With r2SCAN, we obtain for BaYSe<sub>2</sub>Cl (space group P4/mmm) an E<sub>f</sub> of -2.31 eV atom⁻¹.
Calculations on Ti<sub>6</sub>TaAl<sub>5</sub> (space group P2/m) with r²SCAN+rVV10 (remark: doubtful: it includes the strain energy of another functional's geometry) yield an E<sub>f</sub> of -0.36 eV atom⁻¹.
With N12, we obtain for W<sub>3</sub>Pb (space group Pm-3n) a K<sub>0</sub> of 242 GPa.
With r²SCAN+SOC, we obtain for CrPtPd<sub>6</sub> (space group P4/mmm) a D(E) averaged from about 0.2 eV below to about 0.2 eV above E<sub>F</sub> of 1.328 states/eV per atom, a highest spin magnetic moment among all atomic sites of 3.361 Bohr magnetons and a maximum on-site orbital magnetic moment (absolute value) of 0.080 Bohr magnetons.
With PET-OMAD-S (machine-learned potential), we obtain for ordered Ba<sub>1.5</sub>Sr<sub>0.5</sub>MgSi<sub>2</sub>O<sub>7</sub> (space group Cm) a cell volume per atom of 14.8 Å³/atom.
Calculations on SrCu<sub>2</sub>SiS<sub>4</sub> (space group I-42m) with r2SCAN yield a mass density of 3.905 g/cm3, a nearest-neighbor distance averaged over all atoms of 2.293 angstrom, a lattice parameter a of 6.213 angstrom, a lattice parameter c of 8.174 angstrom and a mean S-site bond distance (CN = 2) of 2.254 angstrom. As measured, SrCu2SiS4 (phase not stated) has a density of 3.825 g/cm³ (X-ray density, trigonal).
With PBEsol+SOC, we obtain for C15 ZrMn<sub>2</sub> (space group Fd-3m) (remark: doubtful) a magnetic moment per atom of 0.46 μ_B/atom.
With PET-OMAD-S (machine-learned potential), we obtain for Al7N3P3As (space group Imm2) a Debye temperature from elastic constants of 545.4 K.
With PBEsol, we obtain for ReW3O12 (space group Im-3m) a cell volume per atom of 13.7 Å³/atom.
With MACE-MPA-0 (machine-learned potential), we obtain for Co<sub>4</sub>PdNi (space group Amm2) an E<sub>f</sub> of 0.05 eV atom⁻¹.
With PET-MAD-S 1.6 (machine-learned potential), we obtain for AuTlI4 (space group C2/m) a cell volume per atom of 41.7 Å³/atom.
Calculations on LiFeI<sub>4</sub> (space group P2/m) (spins alternating (100) planes) with r²SCAN+rVV10 (remark: doubtful: a label or description may not fit the structure that was computed) yield a highest spin magnetic moment among all atomic sites of 3.782 Bohr magnetons and an energy difference E − E(FM start) of -18.82 meV per Fe atom.
With LDA, we obtain for tetragonal Cr<sub>2</sub>B (at 3 GPa) a cell volume per atom of 8.8 Å³/atom. Experiment gives Cr2B (I4/mcm) at ambient pressure a volume of 9.67 Å³/atom (diffraction).
With PBEsol+DMFT, we obtain for Ti<sub>5</sub>Nb<sub>4</sub>Al (space group P4/mmm) (on the lattice of Ti5W4Al) a long-time d-shell moment in the paramagnet (maximum over sites) of 0.267 Bohr magnetons, a max. d-shell μ<sub>inst</sub> of 1.775 Bohr magnetons and a m*/m<sub>band</sub> of 1.170.
With PET-OMAD-S (machine-learned potential), we obtain for Cu<sub>3</sub>In<sub>2</sub>Sb (space group Amm2) a cell volume per atom of 18.1 Å³/atom.
With PET-OMAD-S (machine-learned potential), we obtain for spinel Li<sub>2</sub>MoO<sub>4</sub> a cell volume per atom of 10.6 Å³/atom. In the lab, Li2MoO4 (R-3) shows a volume of 13.49 Å³/atom (150 K, diffraction).